Simulation summary

Li2TaNbO6 (space group P4/mmm, No. 123) was studied in DFT (PBEsol), where its ΔEf equals -2.58 eV per atom.

rhombohedral Al4C3 (+2.4% biaxial strain in the (11-20) plane) was studied in DFT (PBE), where its lattice constant c equals 25.72 Å, its ρ_calc equals 2.827 g/cm3, its average nearest-neighbor distance equals 1.997 Å, its smallest first-neighbour distance of aluminum equals 1.963 Å, its longest Al–neighbour distance in the first coordination sphere equals 2.244 Å and its (11-20) out-of-plane strain equals -1.125 %. Measurements on unstrained Al4C3 (9R, R-3m) find a = 3.33, c = 24.89 Å (X-ray diffraction). Measurements on unstrained Al4C3 (hexagonal, R-3m) find a density of 2.95 g/cm³ (298 K).

Within revPBE, ZrTi3O8 (space group Cmmm, No. 65) is found to have a calculated Eg (direct) of 2.208 eV.

Within DFT (PBE), MoCoB (space group Pnma, No. 62) (+1% biaxial strain in the (010) plane, other dimensions held) is found to have a mean density of states in a window of roughly ±0.4 eV centred on EF of 0.581 states/eV per atom, a ΔE vs. the undeformed cell of 4.279 meV atom⁻¹ and a mean biaxial stress (tension positive) of 6.592 GPa.

Within AM05, Ni4GeSi3 (space group R3, No. 146) is found to have a mean density of states in a window of roughly ±0.2 eV centred on EF of 0.366 states/eV per atom.

A sheet of In3Ga5Se8 was studied in DFT-LDA, where its cell parameter a equals 3.797 Å, its unit cell dimension b equals 13.20 Å, its average nearest-neighbor distance equals 2.468 Å, its vertical distance between the top and bottom atoms equals 5.258 Å, its smallest first-neighbour distance of indium equals 2.548 Å and its longest In–neighbour distance in the first coordination sphere equals 2.701 Å.

Within SevenNet-0 (machine-learned potential), Hf2SnSiO8 (space group I-4m2, No. 119) (remark: without LO-TO splitting) is found to have a highest phonon wavenumber at q = 0 (without LO–TO splitting) of 911 cm^-1.

Sn4TeS3Se4 (space group P3m1, No. 156) was studied in DFT-LDA, where its directional harmonic mean hole mass ⟨1/mh*⟩⁻¹ equals 0.607 m_e.

Within DFT (PBE), Ta2Nb2CN3 (space group P3m1, No. 156) (+0.5% biaxial strain in the (0001) plane) is found to have a mean density of states in a window of roughly ±0.2 eV centred on EF of 0.267 states/eV per atom, a ΔE vs. the undeformed cell of 1.093 meV atom⁻¹ and a mean biaxial stress (tension positive) of 3.422 GPa.

cubic BAs (space group F-43m) was studied in DFT-LDA (remark: without LO-TO splitting), where its highest phonon wavenumber at q = 0 (without LO–TO splitting) equals 702 cm^-1. Measurements on it find a highest zone-centre phonon of 698 cm⁻¹ (zinc blende, single crystal, 294 K, Raman spectroscopy).

InAlP2 (space group P3m1, No. 156) was studied in PBE+D3, where its volume equals 23.2 Å³ per atom.

2H-Ge (-0.8% biaxial strain in the (10-10) plane) was studied in Tersoff (force field), where its minimum optical phonon frequency ω_min at the Γ point (imaginary modes negative) equals 109.9 cm^-1.

Within HSE06@PBE, LiPt2S3 (space group R-3m, No. 166) is found to have a calculated energy gap of 1.58 eV.

O3-NiO2 (+2.4% biaxial strain in the (0001) plane, other dimensions held) was studied in DFT-LDA, where its calculated energy gap equals 0.70 eV.

Within DFT (PBEsol), Ag2Cu2Al (space group R3m, No. 160) (+0.8% biaxial strain in the (0001) plane) is found to have a volume of 14.5 Å³ per atom.

Within DFT (PBE), RbSnBr2I (space group P4/mmm) is found to have a ρ_calc of 3.768 g/cm3, an average nearest-neighbor distance of 3.213 Å, a cell parameter a of 5.845 Å, a lattice constant c of 6.332 Å and an average Sn-site bond length (6 nearest neighbors) of 3.004 Å.

A sheet of SiV2MoO10 (+3% uniaxial strain in its plane, at right angles to a shortest lattice vector, other dimensions held) was studied in DFT (PBEsol), where its average nearest-neighbor distance equals 1.668 Å, its vertical distance between the top and bottom atoms equals 5.968 Å, its smallest first-neighbour distance of silicon equals 1.662 Å and its longest Si–neighbour distance in the first coordination sphere equals 1.662 Å.

Within r2SCAN meta-GGA, Al6P5As (space group Cm, No. 8) is found to have a ΔEf of -0.73 eV per atom.

Within vdW-DF, Mg3Al2N4 (space group C2/c, No. 15) (+1.5% uniaxial strain along [001]) is found to have a calculated Eg (direct) of 2.850 eV.

GaScN2 (space group R3m, No. 160) was studied in DFT (PBEsol), where its calculated Eg (direct) equals 2.301 eV.

Within DFT (PBE), MgZn5O6 (space group P-3m1, No. 164) is found to have a CBM effective mass of 0.20 m_e.

Co3ZnN (space group Pm-3m, No. 221) (spins ferromagnetic) was studied in r2SCAN meta-GGA, where its net magnetization equals 0.72 Bohr magnetons per atom.

Within DFT (PBE), HfTiSe4 (space group I-4m2, No. 119) is found to have a ρ_calc of 5.954 g/cm3, an average nearest-neighbor distance of 2.581 Å, a cell parameter a of 5.223 Å, a lattice constant c of 11.09 Å and an average Se-site bond length (3 nearest neighbors) of 2.610 Å.

Hf2Zr3Ti2N7 (space group C2/m, No. 12) (-3% uniaxial strain along [001], other dimensions held) was studied in SevenNet-0 (machine-learned potential), where its ΔE vs. the undeformed cell equals 16.44 meV atom⁻¹ and its stress along the uniaxial loading direction (positive for tension) equals -16.47 GPa.